First-principles data

Task: estimate the HSE06+D3 result for trigonal selenium.
Answer: lattice constant c 4.900 Å, density 4.436 g/cm³, mean distance to the nearest neighbour 2.349 Å, shortest distance from Se to its first shell of neighbours 2.349 Å and longest distance from Se to its first shell of neighbours 2.349 Å
As measured, it has a = 4.364, c = 4.959 Å (metallic, hexagonal A8, 298 K) and a density of 4.79 g/cm³ (α, blue, hexagonal, 293 K).

Task: estimate the r²SCAN result for Sr2AgAuBi2 [P-4m2] (+2% [100] uniaxial strain).
Answer: lattice constant c 7.124 Å, density 8.105 g/cm³, mean distance to the nearest neighbour 3.063 Å, shortest distance from Sr to its first shell of neighbours 3.074 Å, longest distance from Sr to its first shell of neighbours 3.132 Å and mean transverse strain -0.628 %

Task: estimate the HSE result for ordered Ga0.2Al0.8N [I4/m] (-1.5% [100] uniaxial strain).
Answer: lattice constant c 4.090 Å, density 4.911 g/cm³, mean distance to the nearest neighbour 1.994 Å, shortest distance from Al to its first shell of neighbours 1.974 Å, longest distance from Al to its first shell of neighbours 2.049 Å and mean transverse strain 0.415 %

Q: What does r²SCAN give for Ca3Ga2O6 [I4/mmm] (+1% uniaxial strain along [100])?
A: The lattice constant c is 19.04 Å, the density is 4.351 g/cm³, the mean distance to the nearest neighbour is 2.008 Å, the shortest distance from O to its first shell of neighbours is 1.860 Å, the longest distance from O to its first shell of neighbours is 1.940 Å and the mean transverse strain is -0.447 %.

Q: What does r²SCAN give for In3AlP2Sb2 [P3m1] (-1% biaxial strain in the (10-10) plane)?
A: The lattice constant c is 14.17 Å, the density is 4.933 g/cm³, the mean distance to the nearest neighbour is 2.579 Å, the shortest distance from In to its first shell of neighbours is 2.550 Å, the longest distance from In to its first shell of neighbours is 2.816 Å and the strain normal to the (10-10) plane is 0.856 %.

Q: What does GGA-PBEsol give for Cs2NaP [P6_3/mmc] (remark: doubtful)?
A: The lattice constant c is 12.95 Å.

Q: What does r²SCAN give for Pb7SSe4Te2 [R-3m] (+1.6% [11-20] uniaxial strain)?
A: The lattice constant c is 75.24 Å, the density is 7.937 g/cm³, the mean distance to the nearest neighbour is 3.093 Å, the shortest distance from Pb to its first shell of neighbours is 3.014 Å, the longest distance from Pb to its first shell of neighbours is 3.241 Å and the mean transverse strain is -0.500 %.

Task: estimate the r²SCAN result for Co6LiZnGa4 [I4/mmm] (under biaxial strain of +1% in the (100) plane).
Answer: lattice constant c 17.02 Å, density 8.497 g/cm³, mean distance to the nearest neighbour 2.425 Å, shortest distance from Li to its first shell of neighbours 2.462 Å, longest distance from Li to its first shell of neighbours 2.845 Å and strain normal to the (100) plane -0.591 %

Q: What does GGA-PBEsol give for FeCu12In3 [P4/mmm] (+4.5% [100] uniaxial strain)?
A: The lattice constant c is 13.71 Å, the density is 9.166 g/cm³, the mean distance to the nearest neighbour is 2.562 Å, the shortest distance from Fe to its first shell of neighbours is 2.447 Å, the longest distance from Fe to its first shell of neighbours is 2.773 Å and the mean transverse strain is -1.721 %.

Task: estimate the HSE result for In6WO12 [R-3] (under biaxial strain of +0.75% in the (11-20) plane).
Answer: lattice constant c 9.016 Å, density 7.501 g/cm³, mean distance to the nearest neighbour 2.018 Å, shortest distance from In to its first shell of neighbours 2.065 Å, longest distance from In to its first shell of neighbours 2.309 Å and strain normal to the (11-20) plane -0.756 %
In experiments on unstrained In6WO12 (R-3), a = 9.472, c = 8.939 Å (diffraction).

Task: estimate the HSE result for RbPbCl3 [R-3] (+1.6% biaxial strain in the (11-20) plane).
Answer: lattice constant c 21.75 Å, density 3.515 g/cm³, mean distance to the nearest neighbour 2.924 Å, shortest distance from Rb to its first shell of neighbours 3.273 Å, longest distance from Rb to its first shell of neighbours 3.416 Å and strain normal to the (11-20) plane -1.898 %

Task: estimate the HSE result for ordered AlP0.125As0.625Sb0.25 [R3m] (under biaxial strain of -0.5% in the (11-20) plane).
Answer: lattice constant c 79.74 Å, density 3.755 g/cm³, mean distance to the nearest neighbour 2.458 Å, shortest distance from As to its first shell of neighbours 2.447 Å, longest distance from As to its first shell of neighbours 2.482 Å and strain normal to the (11-20) plane 0.305 %